Calculated properties

Formula & Space group & Case & Method & Remark & Result & observed \\
\hline
W$_{4}$Ag & Fmmm & +2.4% (001) biaxial strain & LAK & - & density of states within about 0.2 eV of the Fermi energy 0.538 states/eV per atom & - \\
RuSi$_{2}$ & Fm$\bar{3}$m & - & GGA-PBEsol & - & density of states within about 0.2 eV of the Fermi energy 0.740 states/eV per atom & - \\
LiPt & P$\bar{6}$m2 & - & GGA-PBEsol & - & density of states within about 0.2 eV of the Fermi energy 0.301 states/eV per atom; average band velocity magnitude at E$_{F}$ 8.601 10⁵ m/s; directionally averaged bare plasma frequency 6.870 eV; ω$_{p}$ (basal plane) 8.068 eV; Drude ħω_p (c-axis component) 3.382 eV; directionally averaged resistivity–mean free path product 9.692 10⁻¹⁶ Ω m² & - \\
Au (gold) & Im$\bar{3}$m & - & LDA & - & density of states within about 0.2 eV of the Fermi energy 0.276 states/eV per atom; average band velocity magnitude at E$_{F}$ 14.20 10⁵ m/s; energy relative to the face-centred cubic (fcc) structure 22.03 meV per atom & - \\
NbSnSSe$_{3}$ & - & isolated sheet, at the lattice parameters of VSnSSe$_{3}$ & GGA-PBE & - & density of states within about 0.2 eV of the Fermi energy 0.453 states/eV per atom & - \\
HfOs & Pm$\bar{3}$m & -1% (111) biaxial strain & r²SCAN & - & density of states within about 0.2 eV of the Fermi energy 0.131 states/eV per atom & - \\
Fe$_{2}$CoNi & Pmm2 & - & GGA-PBEsol & - & density of states within about 0.2 eV of the Fermi energy 0.926 states/eV per atom; average band velocity magnitude at E$_{F}$ 2.612 10⁵ m/s; near-E$_{F}$ spin polarization -65.46 %; largest local magnetic moment (spin contribution) 2.655 Bohr magnetons & - \\
CoNiGeSi & Pmc2$_{1}$ & -2.25% (100) biaxial strain & GGA-PBE & - & density of states within about 0.2 eV of the Fermi energy 0.296 states/eV per atom; E(ε) − E(0) 3.857 meV per atom; ⟨σ$_{∥}$⟩ (tension positive) -2.416 GPa & - \\
RuMoN & P4/nmm & - & r²SCAN & - & density of states within about 0.2 eV of the Fermi energy 0.831 states/eV per atom & - \\
B2 YAg & - & - & r²SCAN & - & density of states within about 0.2 eV of the Fermi energy 0.596 states/eV per atom; average band velocity magnitude at E$_{F}$ 6.012 10⁵ m/s; arithmetic mean of the Voigt and Reuss shear moduli 30.90 GPa; E$_{Hill}$ 81.06 GPa; c$_{11}$ 107.1 GPa; c$_{12}$ 54.19 GPa & C11 = 102.4 GPa (300 K, experiment quoted from Morris et al. 2004), C12 = 54 GPa (300 K, experiment quoted from Morris et al. 2004) \\
Ta$_{2}$Nb$_{2}$AsP$_{3}$ & C2 & [100] axis strained uniaxially by -1% & GGA-PBE & doubtful & density of states within about 0.2 eV of the Fermi energy 0.107 states/eV per atom & - \\
FePtNi6 & P4/mmm & -4.5% biaxial strain in the (001) plane, other dimensions held & GGA-PBEsol & - & density of states within about 0.2 eV of the Fermi energy 1.202 states/eV per atom; near-E$_{F}$ spin polarization -53.55 %; largest local magnetic moment (spin contribution) 2.665 Bohr magnetons; E(ε) − E(0) 83.80 meV per atom; ⟨σ$_{∥}$⟩ (tension positive) -29.91 GPa & - \\
rock-salt mercury sulfide & Fm$\bar{3}$m & under 2 GPa & r²SCAN & - & density of states within about 0.2 eV of the Fermi energy 0.429 states/eV per atom; average band velocity magnitude at E$_{F}$ 5.304 10⁵ m/s & - \\
Ru3Rh2 & C2/m & +2.25% shear strain between [001] and [010] & GGA-PBE & - & density of states within about 0.2 eV of the Fermi energy 1.038 states/eV per atom; E(ε) − E(0) 3.038 meV per atom; shear stress σ$_{s}$ 3.144 GPa & - \\
LaPt & Cmcm & at the lattice parameters of ZrPt & GGA-PBE & - & density of states within about 0.2 eV of the Fermi energy 0.577 states/eV per atom; average band velocity magnitude at E$_{F}$ 6.178 10⁵ m/s & - \\
MgFeO3 & R-3 & - & r2SCAN+rVV10 & - & density of states within about 0.2 eV of the Fermi energy 0.586 states/eV per atom; near-E$_{F}$ spin polarization -100 %; largest local magnetic moment (spin contribution) 1.762 Bohr magnetons & - \\
TaSiCSn & Pmn2$_{1}$ & - & r²SCAN & - & density of states within about 0.2 eV of the Fermi energy 0.422 states/eV per atom & - \\
TiCo$_{2}$Nb & P4/mmm & - & GGA-PBEsol & not the ground state & density of states within about 0.2 eV of the Fermi energy 1.280 states/eV per atom; average band velocity magnitude at E$_{F}$ 2.677 10⁵ m/s; near-E$_{F}$ spin polarization 17.21 %; largest local magnetic moment (spin contribution) 1.003 Bohr magnetons & - \\
Co3Ge2 & P-6m2 & - & LDA & - & density of states within about 0.2 eV of the Fermi energy 1.054 states/eV per atom; near-E$_{F}$ spin polarization -33.08 %; largest local magnetic moment (spin contribution) 0.607 Bohr magnetons & - \\
NiTe (nickel(II) telluride) & - & isolated sheet, at the lattice parameters of CuTe & LDA & doubtful & density of states within about 0.2 eV of the Fermi energy 0.987 states/eV per atom & - \\
BaCuSb & P6$_{3}$/mmc & under 1 GPa & SCAN & - & density of states within about 0.2 eV of the Fermi energy 0.097 states/eV per atom & - \\
Ti$_{3}$Sn & Pm$\bar{3}$m & - & r²SCAN & - & density of states within about 0.2 eV of the Fermi energy 1.194 states/eV per atom; arithmetic mean of the Voigt and Reuss shear moduli 49.17 GPa; E$_{Hill}$ 130.1 GPa; c$_{11}$ 145.4 GPa; c$_{12}$ 111.2 GPa; c$_{44}$ 96.19 GPa & - \\
ScAg2 & I4/mmm & +1% uniaxial strain along [110] & GGA-PBE & - & density of states within about 0.2 eV of the Fermi energy 0.430 states/eV per atom; E(ε) − E(0) 0.952 meV per atom; uniaxial tensile stress (negative in compression) 1.457 GPa & - \\
InAl$_{2}$ & I4/mmm & under 4 GPa & LDA & - & density of states within about 0.2 eV of the Fermi energy 0.410 states/eV per atom & - \\
In$_{2}$Al$_{2}$PAs$_{3}$ & R3m & - & BLYP & - & density of states within about 0.2 eV of the Fermi energy 0.464 states/eV per atom & - \\
LiVNCl & P-6m2 & on the lattice of LiNbNCl & GGA-PBEsol & - & density of states within about 0.2 eV of the Fermi energy 0.560 states/eV per atom; near-E$_{F}$ spin polarization 53.91 %; largest local magnetic moment (spin contribution) 0.794 Bohr magnetons & - \\
YReOs$_{2}$Si$_{2}$ & Cmmm & under 6 GPa & optB86b-vdW & - & density of states within about 0.2 eV of the Fermi energy 0.687 states/eV per atom & - \\
Ga (gallium) & Cmce & -3% (001) biaxial strain & BLYP & - & density of states within about 0.2 eV of the Fermi energy 0.271 states/eV per atom; E(ε) − E(0) 9.622 meV per atom; ⟨σ$_{∥}$⟩ (tension positive) -2.160 GPa & - \\
Pt$_{6}$GeSi$_{2}$ & P$\bar{6}$2m & +2% (0001) biaxial strain & PW91 & - & density of states within about 0.2 eV of the Fermi energy 0.205 states/eV per atom & - \\
Si$_{2}$GeSn & R3m & (10$\bar{1}$0) in-plane biaxial strain of +3%, no out-of-plane cell relaxation & GGA-PBE & - & density of states within about 0.2 eV of the Fermi energy 0.065 states/eV per atom; E(ε) − E(0) 19.56 meV per atom; ⟨σ$_{∥}$⟩ (tension positive) 3.996 GPa & - \\
hexagonal niobium diboride & - & - & LDA & - & density of states within about 0.2 eV of the Fermi energy 0.319 states/eV per atom; average band velocity magnitude at E$_{F}$ 8.551 10⁵ m/s & - \\
NbP (niobium phosphide) & Fm$\bar{3}$m & - & GGA-PBEsol & - & density of states within about 0.2 eV of the Fermi energy 0.719 states/eV per atom; average band velocity magnitude at E$_{F}$ 6.885 10⁵ m/s; arithmetic mean of the Voigt and Reuss shear moduli 82.97 GPa; E$_{Hill}$ 216.6 GPa; c$_{11}$ 441.8 GPa; c$_{12}$ 56.98 GPa & - \\